With SevenNet-0 (machine-learned potential), we obtain for NiCO3 (space group R-3c) (-0.5% biaxial strain in the (0001) plane) an atomic volume of 9.2 Å3/atom. Measurements on unstrained NiCO3 (R-3c) find a volume of 9.05 Å³/atom (diffraction).

With PBEsol, we obtain for orthorhombic ordered Hf<sub>0.25</sub>Zr<sub>0.25</sub>Ti<sub>0.5</sub>O<sub>2</sub> (space group Pmm2) (+1.2% uniaxial strain along [001]) a strain energy E<sub>s</sub> of 0.717 meV per atom and a uniaxial stress σ (positive in tension) of 1.531 GPa.